Simulation summary

BeZn3S2Se2 (Cmm2, #35), +1% biaxial strain in the (001) plane by DFT (r2SCAN) (remark: without LO-TO splitting) => highest phonon wavenumber at q = 0 (without LO–TO splitting) 463 cm⁻¹
MgCd2Se3 (Cmc21), +2% biaxial strain in the (001) plane, other dimensions held by hybrid DFT (HSE06) (remark: without LO-TO splitting) => highest phonon wavenumber at q = 0 (without LO–TO splitting) 260 cm⁻¹
AuCuGa2Se4 (I-4, #82), on the lattice of AuCuIn2Se4 by SevenNet-l3i5 (machine-learned potential) (remark: without LO-TO splitting) => highest phonon wavenumber at q = 0 (without LO–TO splitting) 176 cm⁻¹
ordered MgSe0.4Te0.6 (I-4m2, #119), -0.8% uniaxial strain along [001] by DFT (r2SCAN) (remark: without LO-TO splitting) => highest phonon wavenumber at q = 0 (without LO–TO splitting) 302 cm⁻¹
RbTaSI4 (C2, #5), on the lattice of RbTaSBr4 by r²SCAN+D3(BJ) (remark: without LO-TO splitting) => highest phonon wavenumber at q = 0 (without LO–TO splitting) 486 cm⁻¹
Ge by DFT (r2SCAN) (remark: without LO-TO splitting) => highest phonon wavenumber at q = 0 (without LO–TO splitting) 296 cm⁻¹ [experimental value: highest zone-centre phonon = 301 cm⁻¹ (Raman spectroscopy)]
Pb4CdTe5 (I4/mmm, #139) by MACE-MPA-0 (machine-learned potential) (remark: without LO-TO splitting) => highest phonon wavenumber at q = 0 (without LO–TO splitting) 129 cm⁻¹
NbZr5C6 (P-3m1, #164), on the lattice of NbTi5C6 by DFT (PBEsol) (remark: without LO-TO splitting) => highest phonon wavenumber at q = 0 (without LO–TO splitting) 835 cm⁻¹
Ca2SrCl6 (P-62m) by vdW-DF2 (remark: without LO-TO splitting) => highest phonon wavenumber at q = 0 (without LO–TO splitting) 239 cm⁻¹
SrPtTe (I41md, #109) by DFT (r2SCAN) (remark: without LO-TO splitting) => highest phonon wavenumber at q = 0 (without LO–TO splitting) 175 cm⁻¹
KGaO2 (P63/mmc, #194) by SevenNet-l3i5 (machine-learned potential) (remark: without LO-TO splitting) => highest phonon wavenumber at q = 0 (without LO–TO splitting) 539 cm⁻¹
RbO2Cl (Cmcm), on the lattice of KO2Cl by DFT (PBEsol) (remark: without LO-TO splitting) => highest phonon wavenumber at q = 0 (without LO–TO splitting) 830 cm⁻¹
Mg3Cu3S4Te2 (P3m1, #156) by DFT (PBEsol) (remark: without LO-TO splitting) => highest phonon wavenumber at q = 0 (without LO–TO splitting) 400 cm⁻¹
CaZnCu (P4/nmm) by MACE-MPA-0 (machine-learned potential) (remark: without LO-TO splitting) => highest phonon wavenumber at q = 0 (without LO–TO splitting) 172 cm⁻¹
CSi5 (Imm2, #44) by DFT (PBEsol) (remark: without LO-TO splitting) => highest phonon wavenumber at q = 0 (without LO–TO splitting) 749 cm⁻¹
Mg5Y (Cmmm) by PET-OMAD-S (machine-learned potential) (remark: without LO-TO splitting) => highest phonon wavenumber at q = 0 (without LO–TO splitting) 232 cm⁻¹
Ag2AlGaS4 (I-4, #82) by DFT (r2SCAN) (remark: without LO-TO splitting) => highest phonon wavenumber at q = 0 (without LO–TO splitting) 433 cm⁻¹
MoPd3 (P63/mmc) by PET-OMat-S (machine-learned potential) (remark: without LO-TO splitting) => highest phonon wavenumber at q = 0 (without LO–TO splitting) 214 cm⁻¹
Heusler FeCo2Ga, -0.75% uniaxial strain along [111] by hybrid DFT (HSE06) (remark: without LO-TO splitting) => highest phonon wavenumber at q = 0 (without LO–TO splitting) 260 cm⁻¹
Ti4Co3Cu (Pmmm), +3% shear strain between [100] and [010] by EAM (force field) (remark: without LO-TO splitting) => highest phonon wavenumber at q = 0 (without LO–TO splitting) 309 cm⁻¹
TiV2Cu (F-43m, #216) by DFT (PBEsol) (remark: without LO-TO splitting) => highest phonon wavenumber at q = 0 (without LO–TO splitting) 257 cm⁻¹
MgCoGe (P4/nmm), -0.75% biaxial strain in the (001) plane by PET-OMAD-S (machine-learned potential) (remark: without LO-TO splitting) => highest phonon wavenumber at q = 0 (without LO–TO splitting) 300 cm⁻¹
YAgSSe (Cmm2, #35), +2.25% uniaxial strain along [010], other dimensions held by r²SCAN+D3(BJ)-ATM (remark: without LO-TO splitting) => highest phonon wavenumber at q = 0 (without LO–TO splitting) 302 cm⁻¹
BaRh3B2 (P6/mmm), -1% biaxial strain in the (0001) plane by DFT (PBEsol) (remark: without LO-TO splitting) => highest phonon wavenumber at q = 0 (without LO–TO splitting) 555 cm⁻¹